Computed values

Formula & Symmetry & Theory & Result & lab value \\
\hline
monoclinic C₃H₉Cl₄SSb & C2/c, No. 15 & r2SCAN+rVV10 shifted to the HSE06 gap & refractive index at 589 nm (at 25° from c) 1.89; refractive index at 589 nm (along b) 1.95; refractive index at 589 nm (at 26° from a) 2.02 & - \\
cubic ZnPtVTi & F4̄3m, No. 216 & r2SCAN meta-GGA & bulk modulus 174 GPa & - \\
Ba3Nb2S7 & I4/mmm & r2SCAN+rVV10 & plasma frequency 2.99 eV; rms Fermi velocity 6.15 ×10⁵ m/s; resistivity times mean free path 34.4 ×10⁻¹⁶ Ω m²; lowest plasma frequency 0.41 eV; highest plasma frequency 3.65 eV; resistivity times mean free path along best axis 23.1 ×10⁻¹⁶ Ω m² & - \\
trigonal Pb₂NaRb₃F₉ & P3̄m1, No. 164 & r2SCAN meta-GGA & mean Bader charge (Rb) 0.91 e; mean Bader charge (Na) 0.90 e; mean Bader charge (Pb) 1.75 e; mean Bader charge (F) -0.79 e & - \\
tetragonal Ni₂YGeP & I4mm, No. 107 & r2SCAN meta-GGA & permittivity at 633 nm (ε1) 2.3; permittivity at 633 nm (ε2) 14 & - \\
Sc2(SeO3)3 & P63/m & r2SCAN meta-GGA & shear modulus 12.6 GPa; Young's modulus 31.4 GPa; Poisson ratio 0.24; density 3.51 g/cm³; hydrostatic bulk modulus 18.4 GPa; universal anisotropy index 2.3 & - \\
cubic In₂CaO₄ & Fd3̄m, No. 227 & HSE06 hybrid DFT & computed least direct gap 3.56 eV; computed band gap with spin-orbit coupling 3.56 eV & In2CaO4 (Pnma): band gap 3.2 eV (powder, approximate, RuO2-loaded photocatalyst); In2CaO4 (orthorhombic, Pnma): band gap 3.88 eV (powder, diffuse reflectance) \\
tetragonal ZnBaF₄ & I4/mcm, No. 140 & r2SCAN meta-GGA & electron density of states mass 0.59 m_e; effective density of conduction states at 300 K 1.1e+19 per cm³; distance to the next conduction band 2.12 eV; hole mass 7.0 m_e; hole density of states mass 18 m_e; effective density of valence states at 300 K 1.9e+21 per cm³ & - \\
tetragonal Ga₆Zn₂Sr & P4/mmm, No. 123 & r2SCAN meta-GGA & unscreened plasma energy of free electrons 7.49 eV; least unscreened plasma energy over polarisations 3.59 eV; lowest plasmon 12.84 eV; plasmonic quality −ε1/ε2 at 633 nm 0.37; sunlight absorbed by an opaque piece 23 %; daylight through a 10 nm film 13 % & - \\
Ti3Ta2Co2 & C2/m & r2SCAN meta-GGA & log moment slope with log volume 6.89; hydrostatic bulk modulus 162 GPa & - \\
cubic CuPt₇ & Fm3̄m, No. 225 & r2SCAN meta-GGA & shear modulus 76.3 GPa; Young's modulus 209 GPa; Poisson ratio 0.37; density 20 g/cm³; hydrostatic bulk modulus 261 GPa; universal anisotropy index 0.22 & density 19.958 g/cm³ (kitagohaite, Ca7Ge type, calculated from X-ray cell) \\
tetragonal Al₃CuCe & I4mm, No. 107 & r2SCAN meta-GGA & largest spin moment within a sphere 0.90 μB & ordered moment 0.28 μB (for Ce, the largest in an amplitude-modulated structure, below 2.7 K, by neutron diffraction, on a single crystal) \\